ScMgNi2H6 in Amm2; DFT (r2SCAN) (remark: the magnetic order is undecided); maximum local moment m_max: 0.48 μ_B; magnetization: 0.17 T; abs((N_↑ − N_↓)/(N_↑ + N_↓)) at EF: 22 %; energetic preference for ferromagnetism over the lowest-lying alternative ordering: 2 meV per magnetic atom
Rb2CrF4 in I4/mmm; r2SCAN+U (remark: the magnetic order is undecided); maximum local moment m_max: 3.14 μ_B; magnetization: 0.37 T; energetic preference for ferromagnetism over the lowest-lying alternative ordering: 0.0 meV per magnetic atom
Li2Mg2V3F12 in P-31m; r2SCAN+U (remark: the magnetic order is undecided); maximum local moment m_max: 2.26 μ_B; magnetization: 0.16 T; energetic preference for ferromagnetism over the lowest-lying alternative ordering: -154 meV per magnetic atom
dipotassium hexachlorotungstate in I4/m; r2SCAN+rVV10; maximum local moment m_max: 1.17 μ_B; magnetization: 0.00 T; energetic preference for ferromagnetism over the lowest-lying alternative ordering: -9 meV per magnetic atom
LaCo2 in I41/amd; DFT (r2SCAN); maximum local moment m_max: 1.61 μ_B; magnetization: 0.47 T; abs((N_↑ − N_↓)/(N_↑ + N_↓)) at EF: 35 %
gadolinium monosilicide in Pnma; DFT (PBE); maximum local moment m_max: 7.04 μ_B; magnetization: 0.00 T; abs((N_↑ − N_↓)/(N_↑ + N_↓)) at EF: 0.0 %; energetic preference for ferromagnetism over the lowest-lying alternative ordering: -5 meV per magnetic atom [experiment: saturation moment per atom 3.65 μB (single crystal, in a saturating field, 4.2 K, pulsed-field magnetization up to 40 T)]
CsMnCl3 in R-3m; r2SCAN+rVV10; maximum local moment m_max: 4.40 μ_B; magnetization: 0.00 T; energetic preference for ferromagnetism over the lowest-lying alternative ordering: -48 meV per magnetic atom
B2 FeCo; DFT (PBE); maximum local moment m_max: 2.81 μ_B; magnetization: 2.30 T; abs((N_↑ − N_↓)/(N_↑ + N_↓)) at EF: 58 %; energetic preference for ferromagnetism over the lowest-lying alternative ordering: 200 meV per magnetic atom [experiment: ordered moment 3 μB (B2, for Fe, ordered alloy, approximate value, polarised neutron diffraction), saturation magnetisation 2.433 T (wairauite)]
SrFeScO4 in C2/m; r2SCAN+U+rVV10; maximum local moment m_max: 3.87 μ_B; magnetization: 0.00 T; energetic preference for ferromagnetism over the lowest-lying alternative ordering: -63.9 meV per magnetic atom
Eu6Sn2CF in Fm-3m; DFT (r2SCAN); maximum local moment m_max: 6.61 μ_B; magnetization: 1.79 T; abs((N_↑ − N_↓)/(N_↑ + N_↓)) at EF: 97 %; energetic preference for ferromagnetism over the lowest-lying alternative ordering: 7 meV per magnetic atom
Co2Cr3O12 in C222; r2SCAN+U; maximum local moment m_max: 2.94 μ_B; magnetization: 0.00 T; energetic preference for ferromagnetism over the lowest-lying alternative ordering: -16 meV per magnetic atom
Mg3NiO4 in Pm-3m; DFT (PBE); maximum local moment m_max: 1.34 μ_B; magnetization: 0.00 T; energetic preference for ferromagnetism over the lowest-lying alternative ordering: -339 meV per magnetic atom
ScCo2 in P6_3/mmc; DFT (r2SCAN); maximum local moment m_max: 1.69 μ_B; magnetization: 0.69 T; abs((N_↑ − N_↓)/(N_↑ + N_↓)) at EF: 47 %; energetic preference for ferromagnetism over the lowest-lying alternative ordering: 66 meV per magnetic atom
MnV4O5 in R-3m; r2SCAN+U; maximum local moment m_max: 4.23 μ_B; magnetization: 0.00 T; energetic preference for ferromagnetism over the lowest-lying alternative ordering: -251 meV per magnetic atom
Y2Co3 in Cmce; DFT (PBE); maximum local moment m_max: 1.41 μ_B; magnetization: 0.00 T; abs((N_↑ − N_↓)/(N_↑ + N_↓)) at EF: 0.0 %; energetic preference for ferromagnetism over the lowest-lying alternative ordering: -7 meV per magnetic atom
CrMoCl6 in P-62m; r2SCAN+U; maximum local moment m_max: 2.70 μ_B; magnetization: 0.00 T; energetic preference for ferromagnetism over the lowest-lying alternative ordering: -265 meV per magnetic atom
Mn2Fe8C in Cmmm; DFT (r2SCAN); maximum local moment m_max: 3.01 μ_B; magnetization: 2.44 T; abs((N_↑ − N_↓)/(N_↑ + N_↓)) at EF: 58 %; energetic preference for ferromagnetism over the lowest-lying alternative ordering: 34 meV per magnetic atom
iron dioxide in P2/c; DFT (r2SCAN); maximum local moment m_max: 3.58 μ_B; magnetization: 0.00 T; abs((N_↑ − N_↓)/(N_↑ + N_↓)) at EF: 0.0 %; energetic preference for ferromagnetism over the lowest-lying alternative ordering: -174 meV per magnetic atom
LiMn2Ti3O8 in R-3m; DFT (r2SCAN) (remark: the magnetic order is undecided); maximum local moment m_max: 3.90 μ_B; magnetization: 0.69 T; abs((N_↑ − N_↓)/(N_↑ + N_↓)) at EF: 100 %; energetic preference for ferromagnetism over the lowest-lying alternative ordering: 0.0 meV per magnetic atom
Bi2TcO5 in C2/m; DFT (r2SCAN); maximum local moment m_max: 1.20 μ_B; magnetization: 0.00 T; energetic preference for ferromagnetism over the lowest-lying alternative ordering: -199 meV per magnetic atom
FeBeB in P-62m; DFT (r2SCAN); maximum local moment m_max: 1.61 μ_B; magnetization: 0.00 T; abs((N_↑ − N_↓)/(N_↑ + N_↓)) at EF: 0.0 %; energetic preference for ferromagnetism over the lowest-lying alternative ordering: -22.3 meV per magnetic atom
potassium tetrafluoroferrate(III) in Cmcm; hybrid DFT (HSE06); maximum local moment m_max: 4.06 μ_B; magnetization: 0.00 T; energetic preference for ferromagnetism over the lowest-lying alternative ordering: -85 meV per magnetic atom
CsK2FeO4 in Fmm2; r2SCAN+U; maximum local moment m_max: 2.32 μ_B; magnetization: 0.00 T; energetic preference for ferromagnetism over the lowest-lying alternative ordering: -2 meV per magnetic atom
potassium chromite in R3m; DFT (PBE); maximum local moment m_max: 2.38 μ_B; magnetization: 0.00 T; energetic preference for ferromagnetism over the lowest-lying alternative ordering: -29 meV per magnetic atom